Computed values

We ran r2SCAN on Al2CO (R-3m) (remark: doubtful) and found that its κph ∥ c at 300 K is 14.10 W m⁻¹ K⁻¹. We ran r2SCAN on Ruddlesden-Popper Ba2ZrO4 (I4/mmm) (remark: doubtful) and found that its κph ∥ c at 300 K is 3.126 W m⁻¹ K⁻¹. When 2H-MoTe2 (P63/mmc) is calculated with rev-vdW-DF2 (remark: doubtful: two programs disagree under rev-vdW-DF2), the κph ∥ c at 300 K is 2.562 W m⁻¹ K⁻¹. Experimentally, it has a thermal conductivity of 2.5 W/(m K) (single crystal, along c, 300 K, TDTR). We ran r²SCAN+D3(BJ) on SSeW (P-6m2) (periodic 2/2 multilayer) (remark: doubtful: two programs disagree under rVV10) and found that its κph ∥ c at 300 K is 1.776 W m⁻¹ K⁻¹. We ran r2SCAN on CaAl2Si2-type As2BaCd2 (under 2 GPa) (remark: doubtful: two programs disagree under PBEsol) and found that its κph ∥ c at 300 K is 3.709 W m⁻¹ K⁻¹. In the lab, As2BaCd2 (P-3m1) at ambient pressure shows a thermal conductivity of 2.83 W/(m K) (polycrystal, 295 K, laser flash). We ran r2SCAN on YTeBr (P4/nmm) (remark: doubtful: two programs disagree under PBEsol) and found that its κph ∥ c at 300 K is 1.400 W m⁻¹ K⁻¹. When Al5As6In (P3m1) is calculated with r2SCAN (remark: doubtful), the κph ∥ c at 300 K is 14.50 W m⁻¹ K⁻¹. When CuGePSe (R3m) is calculated with PBEsol (remark: doubtful; metallic, and in good metals electrons carry most of the heat; the lattice part leaves out scattering by electrons, so may be too high), the κph ∥ c at 300 K is 13.16 W m⁻¹ K⁻¹.